{"compound": "Ge2NiSi2Zr3", "space_group": "Pmm2, no. 25", "system": "at 20 GPa", "method": "r2SCAN meta-GGA", "DOS near E_F (about ±0.2 eV) [states/eV per atom]": 0.341}
{"compound": "BrCrI2", "space_group": "Amm2, no. 38", "method": "r2SCAN+rVV10", "remark": "not the ground state", "volume [Å³ per atom]": 33.4}
{"compound": "Br3ClCs2Ge", "space_group": "Immm, no. 71", "system": "-1% (001) biaxial strain", "method": "HSE06 hybrid DFT", "maximum distance from Cl to its first-shell neighbors [Å]": 2.641, "ε_zz (z normal to the (001) plane) [%]": 0.521}
{"compound": "As3La3P2SbSc3", "space_group": "Cm, no. 8", "method": "HSE12s", "volume [Å³ per atom]": 25.5}
{"compound": "Ag3AsK3Sb", "space_group": "R3m, no. 160", "system": "at 6 GPa", "method": "SOGGA11", "theoretical band gap E_g [eV]": 0.95}
{"compound": "PdSeSi", "space_group": "Pca2_1, no. 29", "method": "HSE06 hybrid DFT", "theoretical band gap E_g [eV]": 0.39}
{"compound": "Br6K2Pd", "space_group": "R-3, no. 148", "method": "PET-OMat-S+D3(BJ) (machine-learned potential)", "formation enthalpy [eV per atom]": -1.24}
{"compound": "O3Sb2", "space_group": "P-42_1c, no. 114", "method": "HSE06 hybrid DFT", "conduction-band effective mass [m_0]": 0.45}
{"compound": "Bi2In", "space_group": "P6/mmm, no. 191", "system": "under uniaxial strain of +0.8% in the [1-100] direction", "method": "SCAN", "DOS near E_F (about ±0.2 eV) [states/eV per atom]": 0.493}
{"compound": "PRh3Sr4", "space_group": "Pmm2, no. 25", "method": "r2SCAN meta-GGA", "formation enthalpy [eV per atom]": -0.55}
{"compound": "tetragonal CHN", "space_group": "I4mm", "system": "at 1 GPa", "method": "rVV10", "volume [Å³ per atom]": 11.4}
{"compound": "AgAuGeO2", "space_group": "C2/c", "method": "WC", "conduction-band effective mass [m_0]": 0.30}
{"compound": "BiCu3O6", "space_group": "Cmmm, no. 65", "method": "r2SCAN meta-GGA", "theoretical band gap E_g [eV]": 0.00}
{"compound": "CoMnV6", "space_group": "Cmmm, no. 65", "system": "Cmmm site ordering", "method": "HSE06 hybrid DFT", "remark": "doubtful: it includes the strain energy of another functional's geometry", "energy relative to the ordered P4/mmm structure [meV atom⁻¹]": -3.381}
{"compound": "Nb5Ti4", "space_group": "P-3m1, no. 164", "method": "DFT (PBEsol)", "remark": "without LO-TO splitting", "ω_max(Γ) [1/cm]": 218}
{"compound": "Au2ScSi2Y", "space_group": "P3m1, no. 156", "system": "at 12 GPa", "method": "r2SCAN meta-GGA", "DOS near E_F (about ±0.2 eV) [states/eV per atom]": 0.362}
{"compound": "C9H7N3OS", "space_group": "P-1, no. 2", "method": "r2SCAN+D3(BJ)", "volume [Å³ per atom]": 10.4, "experiment": "volume = 10.97 Å³/atom (298 K, diffraction)"}
{"compound": "Mn2Se6Ti", "space_group": "P-3m1, no. 164", "method": "HSE06 hybrid DFT", "total magnetic moment per atom [μB/atom]": 0.67}
{"compound": "Al4AsGa2P5", "space_group": "Cm, no. 8", "method": "mBJ", "remark": "doubtful", "conduction-band effective mass [m_0]": 0.38}
{"compound": "Pb4Se4TeZn", "space_group": "P3m1, no. 156", "method": "DFT (PBEsol)", "remark": "doubtful", "hole effective mass (harmonic mean over directions) [m_0]": 0.520}
{"compound": "PbW3", "space_group": "Pm-3n, no. 223", "system": "+1% (111) biaxial strain", "method": "r2SCAN meta-GGA", "DOS near E_F (about ±0.2 eV) [states/eV per atom]": 0.576, "strain energy [meV atom⁻¹]": 3.108, "average in-plane stress (tensile positive) [GPa]": 2.775}
{"compound": "beta-CdO4U", "system": "under uniaxial strain of +2.4% in the [001] direction", "method": "HSE06 hybrid DFT", "theoretical band gap E_g [eV]": 3.74}
{"compound": "NiTa4", "space_group": "Fmmm, no. 69", "method": "EAM (force field)", "volume [Å³ per atom]": 16.4}
{"compound": "As2CdSi", "space_group": "Amm2, no. 38", "method": "PET-OMat-S (machine-learned potential)", "formation enthalpy [eV per atom]": 0.01, "experiment": "As2CdSi (I-42d): formation enthalpy = -74.5 kJ/mol"}